DFT results

* LaRh3Co3Sn4 in P-6m2: DFT-PBE magnetic moment 0.00 Bohr magnetons per atom
* SrSnSe2 in Fd-3m: DFT-PBEsol effective mass of electrons 0.25 m0
* SMoO₆ in P4/mmm: MACE-MPA-0 (machine-learned potential) average volume per atom 11.9 A^3/atom [measured: SMoO6 (C2/c): volume = 14.02 Å³/atom (diffraction)]
* Al₂Te₃ in R3, +4.5% shear, axes [11̄00] and [0001]: CHGNet 0.3.0+D3(BJ) (machine-learned potential) strain energy 0.760 meV per atom, σ_shear 0.157 GPa
* CdS in P6₃/mmc: PBEsol+D3 average volume per atom 19.7 A^3/atom [measured: CdS (F-43m): volume = 24.81 Å³/atom (diffraction)]
* Ba₂SbNbSe₆ in P3̄m1: DFT-r2SCAN average volume per atom 30.4 A^3/atom
* antiperovskite Cr3GaN in Pm-3m, -3.6% biaxial strain in the (001) plane: SevenNet-0 (machine-learned potential) average volume per atom 10.8 A^3/atom
* AlBN₂ in R3m, under biaxial strain of -1% in the (0001) plane: DFT-r2SCAN min. optical phonon freq. at Γ (imag. as negative) 317.3 cm⁻¹
* Ti₈Mo₄CN₃ in P3̄m1, at a pressure of 8 GPa: DFT-r2SCAN electronic DOS in a window of about ±0.4 eV centered on the Fermi energy 0.798 states/eV per atom
* Zr₃Sn₃N₈ in R3̄m: PET-OMat-S (machine-learned potential) stiffness matrix element C44 74.87 GPa, Poisson's ratio νH in the Hill approximation 0.291, aggregate compressional wave velocity VP 6.660 km/s, speed of sound (shear waves, polycrystal) 3.615 km/s, θD^el 500.6 K
* SrHgPI in Pmm2: DFT-PBE θD^el 157.5 K
* BiNbO₄ in Cmmm: DFT-PBEsol K0 163 GPa
* Mo2CrN3 in R-3: MACE-MPA-0 (machine-learned potential) stiffness matrix element C44 193.6 GPa, Poisson's ratio νH in the Hill approximation 0.293, aggregate compressional wave velocity VP 8.894 km/s, speed of sound (shear waves, polycrystal) 4.809 km/s, θD^el 755.8 K
* C₂Si in P3m1, under biaxial strain of -3.6% in the (0001) plane: HSE06@PBE calculated min. direct gap 3.874 eV
* Nb3Mo3Al2 in R32, +1% biaxial strain in the (0001) plane: revPBE average volume per atom 16.7 A^3/atom
* SnGe₃ in P3m1: GFN1-xTB (tight binding) average volume per atom 26.3 A^3/atom